- CoF4Li (space group P21/c, No. 14): r2SCAN+U spin polarisation of the current along its most favourable direction 0.0 %, largest altermagnetic splitting between spin-up and spin-down bands 0.00 eV, avg. altermagnetic splitting ΔE_avg 0.000 eV, energy gain of the most stable altermagnetic configuration over the lowest non-altermagnetic one -0.6 meV per magnetic atom
- MgScSi (space group Pnma, No. 62): DFT-PBE formation energy per atom -0.48 eV/atom
- Cu3FeO8Pd (space group R-3m, No. 166): DFT-r2SCAN formation energy per atom -0.56 eV/atom
- GdRh2 (space group Fd-3m): DFT-r2SCAN compression modulus 163 GPa
- BiMgO6PdRb (space group P312, No. 149): PBEsol, at 300 K with vibrations PBEsol volume at 300 K including vibrational effects 17.34 Å³ per atom
- BaSrAg2As2 (space group P-3m1): DFT-PBE magnetization M 0.00 Bohr magnetons per atom
- Cs2TaNF4 (space group P4mm): r2SCAN+rVV10 G 16 GPa, tensile modulus 40 GPa
- YZn2 (space group Imma): DFT-PBE magnetization M 0.00 Bohr magnetons per atom
- HSU (space group P63/mmc, No. 194): DFT-PBE magnetization M 0.00 Bohr magnetons per atom
- As7Rb3 (space group P21, No. 4): a learned potential, harmonic, on a structure that the potential relaxed and DFT didn't minimum optical mode frequency at Γ from a machine-learning force field (MLFF, imaginary modes negative) -6 cm⁻¹, ML-potential frequency of the top Gamma-point phonon excluding the LO shift 274 cm⁻¹, MLIP-predicted frequency of the softest cell-doubling mode (negative for an unstable mode) -8 cm⁻¹, largest imaginary phonon frequency from a machine-learning potential (given as negative, 0 if none) -9 cm⁻¹, maximum phonon frequency (machine-learning potential) 274 cm⁻¹
- BrCN (space group Pmmn, No. 59): HSE06+D3 calculated E_gap 6.43 eV
- matlockite-type CaFI (space group P4/nmm, No. 129): DFT-HSE06 calculated minimum direct band gap 5.31 eV
- Ga5Al(BO3)6 (space group P-1): G0W0 with the Bethe-Salpeter equation (from r2SCAN) calculated optical gap E_opt from G_0W_0 plus the Bethe-Salpeter equation 7.06 eV, calculated exciton binding energy Eb accounted for in the optical band gap 0.54 eV
- AsCsPb (space group Pmn21, No. 31): DFT-HSE06 calculated E_gap 0.56 eV
- CrF6NaTl2 (space group Fm-3m, No. 225): DFT-PBE magnetization M 0.30 Bohr magnetons per atom
- YAcSeS2 (space group Cmc21): r2SCAN+rVV10 average volume per atom 26.5 Å³ per atom
- NaBeAs (space group I41md), no spin: DFT-r2SCAN G 34 GPa, tensile modulus 86 GPa
- scheelite-type CaO4W: r2SCANh calculated E_gap 5.53 eV
- C2CsN3 (space group C2, No. 5): r2SCAN+rVV10 compression modulus 27 GPa
- HgMoO4 (space group C2/c, No. 15): r2SCANh average volume per atom 13.7 Å³ per atom [observed: volume = 13.58 Å³/atom (diffraction)]
- Heusler AlCo2Ti (space group Fm-3m, No. 225): DFT-PBE crystallographic density Dx 6.45 g/cc, energy above the convex hull of competing phases -122 meV atom⁻¹, atomization energy per atom 5.31 eV/atom, density of states at the Fermi level 0.36 per eV per atom
- orthorhombic LiMnO2, element: Mn: PBEsol+U+V (U and V by linear response) PBEsol+U+V max. site moment 3.30 μ_B
- AuFr3Sn4 (space group P-4m2, No. 115): DFT-HSE06 calculated minimum direct band gap 0.98 eV
- O12Os2Sr3Tc2 (space group C2, No. 5): DFT-r2SCAN formation energy per atom -2.05 eV/atom